Calculated properties

[r²SCAN] BaTa2O6 (space group Pbam, No. 55): cell volume per atom = 14 A^3/atom
[HSEsol] Cs3Sb7 (space group R3m): cell volume per atom = 46 A^3/atom
[r²SCAN] w-BN (space group P63mc, No. 186): cell volume per atom = 6 A^3/atom [measured: BN (F-43m): volume = 5.91 Å³/atom (diffraction)]
[r²SCAN] La2NiSnTe (space group P63/mmc, No. 194): cell volume per atom = 29 A^3/atom
[r²SCAN] NiP2 (space group P21/c, No. 14): cell volume per atom = 14 A^3/atom [measured: NiP2 (C2/c): volume = 14.59 Å³/atom (diffraction)]
[r²SCAN] Th2Sb (space group I4/mcm, No. 140): cell volume per atom = 31 A^3/atom
[r2SCAN+U] MnTeO4 (space group I41md, No. 109): cell volume per atom = 12 A^3/atom
[r2SCAN+U] Rb2VO3 (space group Cmcm, No. 63): cell volume per atom = 17 A^3/atom
[r²SCAN] CuCl2 (space group I-42d, No. 122): cell volume per atom = 25 A^3/atom [measured: CuCl2 (C2/m): volume = 21.92 Å³/atom (diffraction)]
[HSE] Sr2Ge3O8 (space group C2/m): cell volume per atom = 13 A^3/atom
[r2SCAN+U] LiMgCrF6 (space group P42nm, No. 102): cell volume per atom = 11 A^3/atom
[r²SCAN] La3MgBi5 (space group P63/mcm, No. 193): cell volume per atom = 31 A^3/atom
[HSE] MgGaSiN3 (space group Cc, No. 9): cell volume per atom = 11 A^3/atom
[r2SCANh] KAgF4 (space group I4/mcm, No. 140): cell volume per atom = 16 A^3/atom [measured: volume = 16.17 Å³/atom (diffraction)]
[HSEsol] InAl3Se5 (space group R32, No. 155): cell volume per atom = 26 A^3/atom
[vdW-DF3-opt2] Ge2SbTe2 (space group R3m, No. 160): cell volume per atom = 28 A^3/atom
[HSE] LuO(OH) (space group Pca21, No. 29): cell volume per atom = 10 A^3/atom
[r²SCAN] Fe3Ni (space group P4/mmm, No. 123): cell volume per atom = 12 A^3/atom
[r2SCAN+rVV10] ruthenarsenite (RuAs): cell volume per atom = 15 A^3/atom
[rev-vdW-DF2] Au3PSe (space group R3m): cell volume per atom = 21 A^3/atom
[r²SCAN] UIrGe (space group P-62m): cell volume per atom = 19 A^3/atom
[HSEsol] Cs2AgAuBr6 (space group I4/mmm, No. 139): cell volume per atom = 33 A^3/atom
[r²SCAN] PbO (space group P4/nmm): cell volume per atom = 21 A^3/atom [measured: volume = 19.63 Å³/atom (78 K, diffraction)]
[GGA-PBE] D03 Fe3Al: cell volume per atom = 12 A^3/atom
[r2SCAN+rVV10] Rb2LiSb (space group Fm-3m, No. 225), spin-unpolarized: cell volume per atom = 39 A^3/atom
[r²SCAN] URuGe (space group Pnma), no spin: cell volume per atom = 18 A^3/atom
[r²SCAN] Ba3MnFe2O9 (space group R3m, No. 160): cell volume per atom = 13 A^3/atom
[GGA-PBE] TaCoB2 (space group Pnma): cell volume per atom = 10 A^3/atom
[r²SCAN] ZrTiAg (space group I4mm, No. 107): cell volume per atom = 19 A^3/atom
[r²SCAN] K3Tb(PO4)2 (space group P21/m): cell volume per atom = 14 A^3/atom [measured: volume = 14.01 Å³/atom (293 K, diffraction)]
[GGA-PBE] Cs4Pd2Sn9 (space group P4, No. 75): cell volume per atom = 41 A^3/atom
[GGA-PBE] EuTi2As2 (space group I4/mmm, No. 139): cell volume per atom = 21 A^3/atom